Calculated properties

| Crystal | Space group | Method | Result | experimental value |
|---|---|---|---|---|
| orthorhombic NaTlSe | Pnma | HSE06 | calculated least direct gap 1.74 eV; calculated band gap with spin-orbit coupling 1.35 eV; calculated least direct gap with spin-orbit coupling 1.61 eV | - |
| orthorhombic Ba4AlIr2O10 | Cmc21 | r2SCAN | calculated least direct gap 0.17 eV | - |
| triclinic C15H9NO3 | P-1 | HSE06 | calculated least direct gap 3.30 eV; calculated band gap with spin-orbit coupling 3.19 eV | - |
| corundum-type Cr2O3 | - | GW (G0W0 from r²SCAN) | calculated least direct gap 3.51 eV; calculated band gap with spin-orbit coupling 3.45 eV; quasiparticle weight at valence top 0.70; quasiparticle weight at conduction bottom 0.70 | band gap = 3.5 eV (eskolaite); Cr2O3 (corundum, R-3c): smallest direct gap = 3.2 eV (film, 300 K, UV-Vis-IR absorption) |